First-principles data

- Mn(N2H4)(SO4) (Pccn): r²SCAN average volume per atom 9.5 Å³/atom; vs experiment: volume 9.55 Å³/atom (293 K, diffraction)
- Ca3In2Ge4 (C2/m): r²SCAN mean net atomic charge of Ca from Bader analysis 1.38 e, mean net atomic charge of In from Bader analysis 0.10 e, mean net atomic charge of Ge from Bader analysis -1.09 e
- SrLa2Ag2Al7 (R-3m): r²SCAN first-neighbor distance r(Ag–Al) 2.72 Å, nearest-neighbour spacing d(Al–Al) 2.79 Å, first-neighbor distance r(Sr–Ag) 3.31 Å, first-neighbor distance r(La–Al) 3.32 Å
- Zr3Ni2Pt2As4 (Pm): r²SCAN Zr 4d PDOS at EF (states/eV/Zr atom) 0.38, Ni 3d PDOS at EF (states/eV/Ni atom) 0.37, Pt 5d PDOS at EF (states/eV/Pt atom) 0.14, As 4s PDOS at EF (states/eV/As atom) 0.012, As 4p PDOS at EF (states/eV/As atom) 0.12
- Fr3PbHg2F9 (P-3m1): r²SCAN n-type DOS effective mass 0.46 m_e, effective density of states at the conduction band edge at room temperature 7.8e+18 cm⁻³, E_CB2 − E_CB1 2.48 eV, hole effective mass mp* 0.83 m_e, valence band DOS mass 1.3 m_e, 300 K effective density of valence-band states NV 3.7e+19 cm⁻³
- jokokuite (MnSO4·5H2O): r2SCAN+U+rVV10 modulus of elasticity in shear 15.5 GPa, Young's modulus E 41.0 GPa, Poisson ratio 0.32, mass density 2.20 g/cc, bulk modulus (K) 36.6 GPa, universal anisotropy index A^U 0.54; vs experiment: density 2.1 g/cm³ (triclinic)
- La6Ir2PtAu3 (C2/m): r²SCAN formation energy per atom -0.93 eV/atom
- Fr4NaBr5 (I4): r2SCAN+rVV10 formation energy per atom -1.87 eV/atom
- Hf2ZrIr2In3 (Amm2): r²SCAN modulus of elasticity in shear 62.8 GPa, Young's modulus E 164 GPa, Poisson ratio 0.31, mass density 12.3 g/cc, bulk modulus (K) 139 GPa, universal anisotropy index A^U 0.44
- V7S8 (P-1): r²SCAN spontaneous magnetization 0.14 T, spin polarization ratio at the Fermi level -2 %
- cubic Laves phase CaRh2: r²SCAN nearest-neighbour spacing d(Rh–Rh) 2.65 Å, first-neighbor distance r(Ca–Rh) 3.11 Å
- Sc3Ti2TaN6 (C2/m): r²SCAN lightness in the CIE L*a*b* color space 74, a* value 13, CIELAB b* (+ yellow, − blue) 42, CIELAB chroma C* 44
- Rb2Np3O8(TeO3)2 (P-1): HSE06 largest magnitude of the magnetisation integrated over one Np-centred atomic sphere 0.84 Bohr magnetons
- YAtCl2 (C2/m): r2SCAN+rVV10 number of electrons in occupied 4d states per Y atom 1.6, number of electrons in occupied 6p states per At atom 5.3, occupied At 6p band center relative to the valence band maximum -0.85 eV, number of electrons in occupied 3p states per Cl atom 5.4, occupied Cl 3p band center relative to the valence band maximum -2.84 eV
- SnSb3Te6 (Cm): r2SCAN+rVV10 zz component of the Sn electric-field-gradient tensor in its principal axis system 1.28 ×10²¹ V/m², η of the EFG at Sn 0.72
- CaCu3In2 (Cmcm): r²SCAN mean net atomic charge of Ca from Bader analysis 1.41 e, mean net atomic charge of Cu from Bader analysis -0.47 e, mean net atomic charge of In from Bader analysis 0.00 e
- CrMnIrGe (F-43m): r²SCAN D(EF) 0.53 per eV per atom
- Hf4AuZnN2 (P-6m2): r²SCAN formation energy per atom -1.11 eV/atom
- Ra4Au (Pm-3m): r²SCAN mean net atomic charge of Ra from Bader analysis 0.41 e, mean net atomic charge of Au from Bader analysis -1.63 e
- Ta2CoNiIr2Zn2 (P-4m2): r2SCAN + SOC magnetocrystalline anisotropy energy per unit volume 0.95 MJ/m³, MAE 0.67 meV per magnetic atom
- C3H9AlCl2OSi (P21/c): r2SCAN+rVV10 mean net atomic charge of Al from Bader analysis 2.51 e, mean net atomic charge of H from Bader analysis 0.04 e, mean net atomic charge of Si from Bader analysis 3.02 e, mean net atomic charge of C from Bader analysis -0.84 e, mean net atomic charge of O from Bader analysis -1.73 e, mean net atomic charge of Cl from Bader analysis -0.82 e
- Rh2CuSb (Fm-3m): r²SCAN magnetic moment per atom 0.05 μB/atom
- SrPdCuSbAs (P4/nmm): r²SCAN zz component of the Sr electric-field-gradient tensor in its principal axis system 1.33 ×10²¹ V/m², η of the EFG at Sr 0.00, magnitude of CQ(Sr) 9.84 MHz, highest Sr NQR frequency 1.64 MHz, zz component of the Cu electric-field-gradient tensor in its principal axis system -0.55 ×10²¹ V/m², η of the EFG at Cu 0.00
- ScMn2CP (Cmcm): r²SCAN number of electrons in occupied 3d states per Sc atom 1.8, number of electrons in occupied 3d states per Mn atom 5.8, band center ε_3d − EF of occupied Mn states -2.71 eV, number of electrons in occupied 2p states per C atom 3.4, band center ε_2p − EF of occupied C states -3.62 eV, number of electrons in occupied 3p states per P atom 3.9
- Ta2MoSe2S4 (P3m1): r2SCAN+rVV10 mass density 6.68 g/cc
- Zr3Fe2Ge4 (C2/m): r²SCAN mean Zr Bader volume 14.8 Å³, mean Fe Bader volume 13.3 Å³, mean Ge Bader volume 20.0 Å³
- BaTbAgTe3 (Cmcm): r2SCAN+rVV10 ratio of bulk to shear moduli (K/G) 1.96, longitudinal speed of sound 3.17 km s⁻¹, vt 1.75 km s⁻¹, Debye sound velocity vD 1.95 km s⁻¹, Debye temperature TD 182 K, minimum lattice thermal conductivity κ_min 0.37 W/(m K)
- WSeS (tungsten sulfoselenide) (P-6m2): r2SCAN+rVV10 number of electrons in occupied 5d states per W atom 4.9, occupied W 5d band center relative to the valence band maximum -3.57 eV, number of electrons in occupied 4p states per Se atom 4.2, occupied Se 4p band center relative to the valence band maximum -3.63 eV, number of electrons in occupied 3p states per S atom 4.3, occupied S 3p band center relative to the valence band maximum -4.36 eV
- Y2MgGa2 (P4/mbm): r²SCAN ε1 at 633 nm 3.4, ε2 at 633 nm 16
- TiPd3In2 (Cmmm): r²SCAN lightness in the CIE L*a*b* color space 78, a* value -1, CIELAB b* (+ yellow, − blue) 0.00, CIELAB chroma C* 1
- Hf3Mn2Zn (P4/mmm): r2SCAN + SOC orbital magnetic moment of manganese with spins along c -0.032 Bohr magnetons, orbital moment μL of Mn for spins parallel to the a axis -0.043 Bohr magnetons
- Tl2UI4F2 (C2/m): r2SCAN+U me* along b 39 m_e